DFT results

Within LAK, MoW2O9 (P-3m1) (remark: doubtful: it includes the strain energy of another functional's geometry) is found to have a formation energy of -2.2 eV per atom.

Within LDA, hexagonal AlGa2B3N3P3 (P-62m) is found to have a formation energy of -0.3 eV per atom.

Within PBEsol, tetragonal Nb2CN (P4/mmm) is found to have a formation energy of -0.9 eV per atom.

Within PBEsol, orthorhombic OsSe2 (Pnnm) is found to have a formation energy of -0.2 eV per atom. In experiments on OsSe2 (Pa-3), the formation enthalpy is -136 kJ/mol (powder, 298 K, torsion effusion decomposition pressures).

Within PBE+D3(BJ), a two-dimensional structure of monoclinic HfSn2Se6 (C2/m) (1 layer) is found to have a formation energy of -0.6 eV per atom.

rhombohedral MgZnO2 (R-3m) was studied in MACE-MPA-0 (machine-learned potential), where its formation energy equals -2.1 eV per atom.

rhombohedral CdZn4Te5 (R3m) was studied in PET-OMAD-S (machine-learned potential), where its formation energy equals -0.4 eV per atom.

rhombohedral SnBiSbTe4 (R3m) was studied in r2SCAN (remark: doubtful: it includes the strain energy of another functional's geometry), where its formation energy equals -0.2 eV per atom.